Simulation summary

Formula & Space group & System & Theory & Remark & Calculated VBM–CBM gap [eV] & experimental value \\
\hline
HfY$_{4}$N$_{5}$(110) slab & I4/m & slab thickness = 21.3 Å & HSE12s & - & 0.00 & - \\
Au$_{2}$InSb & Cm & - & BLYP & - & 0.00 & - \\
Bi$_{2}$Pd$_{5}$Sr & - & thin film exposing the (001) face, ca. 12 Å thick, in the ordered crystal's own setting, outermost Bi sites occupied by Sb & HSE06 & - & 0.00 & - \\
ZnSnCdO$_{3}$(010) slab & P2$_{1}$/m & slab thickness = 6.6 Å & r2SCAN & - & 0.98 & - \\
Sn$_{2}$Pb$_{3}$S$_{4}$Se(100) slab & I4mm & slab thickness = 4.2 Å & HISS+SOC & - & 2.04 & - \\
RuRh & P-3m1 & - & PBEsol+DMFT & - & 0.00 & - \\
Cd3Y3Au2Ag & P-62m & - & LDA & - & 0.00 & - \\
In4SnTe5 & I4/mmm & (100) surface, 6.6 Å film & r2SCAN & - & 0.00 & - \\
BiInCsH(11$\bar{2}$0) slab & P3m1 & slab thickness = 9.5 Å & PBEsol & - & 1.10 & - \\
Ga$_{4}$Ti$_{2}$La & - & thin film exposing the (100) face, ca. 14 Å thick, in the ordered crystal's own setting, outermost Ga sites occupied by In & HISS & - & 0.00 & - \\
UCu2Si2 & I4/mmm & (100) surface, 5.8 Å film & LDA & - & 0.00 & bulk UCu2Si2 (I4/mmm): band gap 0 eV (a metal, no gap) \\
CuBa$_{2}$LiP$_{2}$(11$\bar{2}$0) slab & P$\bar{6}$m2 & slab thickness = 6.4 Å & HLE16 & - & 1.40 & - \\
Mg3Rh2NiIn3 & P-62m & (10-10) surface, 13.1 Å film & HSE06 & - & 0.00 & - \\
Ruddlesden-Popper Ba2SnO4 & I4/mmm & (100) surface, 4.2 Å film & PBEsol & - & 2.05 & - \\
IrBaP(001) slab & Cmce & slab thickness = 11.5 Å & HSE06 & - & 0.00 & - \\
TlKS(100) slab & P2$_{1}$/m & slab thickness = 5.6 Å & vdW-DF3-opt1 & - & 1.48 & - \\
GaLuZnSeTe$_{3}$ & P1 & - & HSE12 & - & 1.79 & - \\
MoHfV$_{2}$O$_{8}$(100) slab & Cmm2 & slab thickness = 9.8 Å & HSE06 & doubtful & 0.51 & - \\
VTeI & P2$_{1}$/m & two-dimensional structure, 2-layer & HSE06+D3 & - & 1.06 & - \\
Fe$_{4}$ZrSi$_{2}$(001) slab & P4$_{2}$/mnm & slab thickness = 7.3 Å & HSE06 & - & 0.00 & - \\
Bi$_{2}$O$_{2}$S(100) slab & Pnnm & slab thickness = 7.6 Å & HSE06 & - & 2.49 & - \\
Cd$_{3}$Mg$_{2}$Se$_{2}$Te$_{3}$(010) slab & Cm & slab thickness = 6.7 Å & HSE06 & - & 2.66 & - \\
AuRa$_{2}$O$_{3}$ & - & thin film exposing the (001) face, ca. 13 Å thick, in the ordered crystal's own setting, outermost Ra sites occupied by Sr & PBEsol & - & 0.00 & - \\
Nb2MoWPt2Al10 & Fmm2 & - & r2SCAN & - & 0.00 & - \\
RbK2OsO4 & I-4m2 & (100) surface, 12.7 Å film & HSE06 & - & 0.98 & - \\
Cd$_{2}$Zn$_{2}$S$_{3}$Se & Pmm2 & - & HSE06 & - & 2.28 & - \\
L12 AlPt$_{3}$ & - & - & HSE12s & - & 0.00 & - \\
Rb4KF5 & I4/mmm & (100) surface, 5.9 Å film & HSE06 & - & 5.73 & - \\
TiNi2Cu & P4/mmm & (110) surface, 8.6 Å film & HSE12 & - & 0.00 & - \\
ThCr2Si2-type Co$_{2}$RbSe$_{2}$(101) slab & I4/mmm & slab thickness = 11.0 Å & HSE06 & doubtful & 0.76 & - \\
Hg$_{4}$MgS$_{4}$Te & I$\bar{4}$m2 & - & HSE06 & - & 0.36 & - \\
In8Al4P6Sb3As3 & Cm & - & HSE12s+SOC & - & 0.54 & - \\